DFT results

Compound & Space group & Case & Method & Result & experiment \\
\hline
orthorhombic Ca2In3La7N3(021) & Cmmm & - & DFT-PBE & specific surface energy 0.86 J/m² & - \\
rhombohedral NSn3Th & R-3m & - & DFT (r2SCAN) & magnetization M 0.00 μ_B/atom & - \\
(dimethylamino)trimethylsilane (DMATMS) at 200 °C & - & - & B3LYP-D3(BJ) & energy of reaction on the oxide -0.83 eV & - \\
orthorhombic BPS4 (boron thiophosphate) & I222 & - & GW (G0W0 from r²SCAN) & theoretical VBM–CBM gap 3.94 eV & BPS4 (alloy, Ibam): band gap 3.3 eV (UV-vis-NIR spectroscopy) \\
crystal of WS2 grown at anion share 0.65 and a temperature of 950 °C, with niobium doping of 10^20.4 per cm³ & - & - & VASP (PBEsol) & log₁₀(p/cm⁻³) 20.40; acceptor depth 0.110 eV; μ − μ_sat -0.237 eV & - \\
ScAlCO & R-3m & - & hybrid DFT (HSE06) & theoretical VBM–CBM gap 1.20 eV & - \\
hexagonal CuPtRa(10-12) & P63/mmc & - & r²SCAN+rVV10 & specific surface energy 0.80 J/m² & - \\
tetragonal Cl4MgRb2 & I4/mmm & - & r²SCAN+rVV10 & formation enthalpy -2.31 eV per atom & - \\
tetragonal Gd2PdRu(001) & P4/mmm & - & PET-MAD & N2 dissociation TS energy from a machine-learning potential on structures it optimized 0.41 eV; machine learning force field (MLFF) energy of nondissociative N2 adsorption at MLFF-relaxed geometries -1.12 eV; MLIP energy of adjacent coadsorbed N2 fragments (MLIP-relaxed structures) -1.42 eV & - \\
orthorhombic Ba3HfLi2Si3(001) & Pmmn & - & r²SCAN+rVV10 & specific surface energy 0.39 J/m² & - \\
MoC/HfO2 (2.2 nm)/SiO2 (1 nm) gate stack with 2 Sc in the cap plane and 3 Ta plus 1 Ti in the contact plane & - & - & DFT-PBE & work of separation 5.42 J/m² & - \\
tetragonal Ac2O2Te & I4/mmm & - & DFT (r2SCAN) & magnetization M 0.00 μ_B/atom & - \\
AlSb (aluminum antimonide) & - & (110) facet & band alignment (HSE06, as a correction to r²SCAN+rVV10) & HSE06 driving force for photocatalytic H₂ evolution at pH 7 0.57 eV; VBM offset below the O₂/H₂O redox level at pH 7 (HSE06) -0.09 eV; minimum HSE06 band-edge margin of the lowest-energy surface for straddling the water redox potentials at neutral pH -0.09 eV & - \\
orthorhombic CoPW & Pnma & compare: mixture & RPBE & V0 (RPBE) 12.40 Å³/atom; ΔEf (RPBE) -0.388 eV per atom & - \\
CN|Si1Ge1Si1|F at −0.3% strain with 20×10¹² holes per cm² & - & - & VASP (PBE, rigid bands) & bandgap Stark shift 12 meV; voltage on the gate -5.46 V; capacitance-equivalent SiO₂ thickness 1.79 nm & - \\
Y3BiO4Br4 & Pmm2 & - & DFT (r2SCAN) & atomic volume 21.3 Å³/atom & - \\
triclinic GePbS2 & P1 & - & r²SCAN+rVV10 & magnetization M 0.00 μ_B/atom & - \\
K2Au2ZrTe4 & C2 & - & r²SCAN+rVV10 & formation enthalpy -0.68 eV per atom & - \\
orthorhombic C4IrNd2Ni(100) & Pmm2 & - & RPBE & adsorption energy of atomic carbon at the GGA-RPBE level 2.62 eV & - \\
CaHgO2 & P63/mmc & - & r²SCAN+rVV10 & formation enthalpy -1.96 eV per atom & - \\
tetragonal CsGaIr2Si & I4mm & - & DFT-PBE & ρ_calc 8.04 g/cm^3; formation energy with respect to competing phases 205 meV per atom; cohesive energy 4.76 eV per atom; N(EF) 0.40 per eV per atom & - \\
cubic Pt3Tl & Pm-3m & - & r²SCAN+rVV10 & theoretical VBM–CBM gap 0.00 eV & - \\
MoS2: monolayer MoS2 with 2 Ni and 1 Re added, and 1 Mo and 1 S removed, structure 2d9d51 & - & - & our DFT code (PBEsol) & energy difference ΔE with respect to the starting configuration 0.04 eV & - \\
orthorhombic In2Ni11Te4 & Amm2 & - & r²SCAN+rVV10 & ρ_calc 8.60 g/cm^3; formation energy with respect to competing phases 9 meV per atom; cohesive energy 4.22 eV per atom; N(EF) 0.53 per eV per atom & - \\